Calculated properties

PbCaTi2O6 in I-42m; MACE-MPA-0 (machine-learned potential); volume per atom: 12 A^3/atom
trigonal HgPbSe2 in No. 156; PBE+D3(BJ); volume per atom: 34 A^3/atom
cubic perovskite lead metastannate in No. 221; SevenNet-l3i5 (machine-learned potential); volume per atom: 14 A^3/atom; vs experimental value: PbSnO3 (Fd-3m): volume = 15.39 Å³/atom (diffraction)
tetragonal Sr2HfTiO6 in No. 87, biaxial ε_∥ = +2%, (110) plane; PBEsol+U; volume per atom: 13 A^3/atom
cubic Laves phase TiCo2; DFT (PBEsol); volume per atom: 12 A^3/atom; vs experimental value: volume = 12.55 Å³/atom (diffraction)
trigonal In6AsSb5 in No. 156; PBEsol+D3(BJ); volume per atom: 33 A^3/atom
orthorhombic CuHgSBr in No. 51, biaxial ε_∥ = +2%, (100) plane; DFT-LDA; volume per atom: 22 A^3/atom; vs experimental value: unstrained CuHgSBr (Pmma): volume = 23.77 Å³/atom (diffraction)
tetragonal Bi2ScAlO6 in No. 123; PET-OMat-S (machine-learned potential); volume per atom: 12 A^3/atom